{"compound": "mercury magnesium sulfide HgMgS₂", "space_group": "P3m1", "method": "SevenNet-l3i5+D3(BJ) (machine-learned potential)", "remark": "without LO-TO splitting", "maximum zone-center phonon frequency (no LO-TO splitting) [cm-1]": 323}
{"compound": "Zn8S5Se3", "space_group": "P3m1", "system": "+2% uniaxial strain along [1-100]", "method": "r2SCAN", "average volume per atom [A^3/atom]": 20.9}
{"compound": "InAl2N3", "space_group": "Cmc21", "system": "-2% biaxial strain in the (001) plane", "method": "PBE", "electron band mass [mₑ]": 0.25}
{"compound": "iron copper boride FeCuB₈", "space_group": "C2/m", "method": "PBEsol", "average volume per atom [A^3/atom]": 7.7}
{"compound": "titanium gallium oxide Ti₃GaO₆", "space_group": "R3", "method": "SevenNet-l3i5 (machine-learned potential)", "G_H [GPa]": 45.19, "Young's modulus (Voigt–Reuss–Hill average) [GPa]": 125.5, "elastic stiffness c11 [GPa]": 278.4, "elastic stiffness c12 [GPa]": 162.4, "elastic stiffness c13 [GPa]": 147.2, "elastic stiffness c33 [GPa]": 229.9}
{"compound": "CsCl-type LaHg", "space_group": "Pm-3m", "system": "+1.5% biaxial strain in the (001) plane", "method": "PBEsol", "D(E) averaged from about 0.2 eV below to about 0.2 eV above E_F [states/eV per atom]": 1.369, "average Fermi velocity [10⁵ m/s]": 3.443, "ΔE vs. the undeformed cell [meV atom⁻¹]": 1.715, "mean in-plane stress σ_∥ (positive = tensile) [GPa]": 0.573}
{"compound": "scandium gallium nitride Sc₂GaN₃", "space_group": "C2/m", "method": "LDA", "average volume per atom [A^3/atom]": 10.4}
{"compound": "beryllium copper oxide Be₃CuO₄", "space_group": "Amm2", "method": "r2SCAN+rVV10", "magnetic moment per atom [μ_B/atom]": 0.12}
{"compound": "AuTeI", "space_group": "P21/c", "method": "PBE+D3(BJ)", "average volume per atom [A^3/atom]": 31.6, "observed": "volume = 32.36 Å³/atom (diffraction)"}
{"compound": "WMoCSi", "space_group": "P3m1", "method": "PBE", "average volume per atom [A^3/atom]": 12.7}
{"compound": "Hf2Ti2MoN5", "space_group": "I4mm", "method": "PBEsol", "E_f [eV atom⁻¹]": -1.63}
{"compound": "Pb₂SeTe₂Zn", "space_group": "P3m1", "system": "at 3 gigapascals", "method": "PET-OMat-S (machine-learned potential)", "average volume per atom [A^3/atom]": 27.9}
{"compound": "IrAgCuAl₉ intermetallic", "space_group": "P4mm", "system": "(001) biaxial strain, ε = +2.25%", "method": "PBE", "remark": "doubtful", "ΔE vs. the undeformed cell [meV atom⁻¹]": 7.685}
{"compound": "Ta", "space_group": "Im-3m", "system": "+1.5% biaxial strain in the (110) plane", "method": "r2SCAN", "calculated band-gap energy [eV]": 0.00, "observed": "unstrained Ta (Im-3m): band gap = 0 eV (a metal, no gap)"}
{"compound": "Ge₂In₂STe₄", "space_group": "Cm", "method": "PBE", "average volume per atom [A^3/atom]": 29.0}
{"compound": "zinc-blende GaN", "space_group": "F-43m", "system": "+2.4% uniaxial strain along [001]", "method": "GW (G0W0@PBE)", "calculated minimum direct energy gap [eV]": 2.291, "observed": "unstrained GaN (zincblende, F-43m): band gap = 3.3 eV (low temperature)"}